DFT results

| compound | space group | system | method | remark | result | measured |
|---|---|---|---|---|---|---|
| PdTeSe | C2/m, monoclinic | (001) slab, t_film = 17.3 Å | DFT-LDA | doubtful: it includes the strain energy of another functional's geometry | surface formation energy 0.52 J m-2 | - |
| CuPt-ordered In2PAs | R3m, rhombohedral | (11-20) slab, t_film = 6.3 Å | HSE | - | electron affinity χ 4.37 eV | - |
| ilmenite-type NaBiO3 | - | - | r²SCAN | - | mean atomic volume 14.3 Å3/atom | volume = 14.30 Å³/atom (diffraction) |
| CuAl3 | Pm-3m | (111) surface, 9.1 Å film | GGA-PBE | - | calculated E_gap 0.00 eV | - |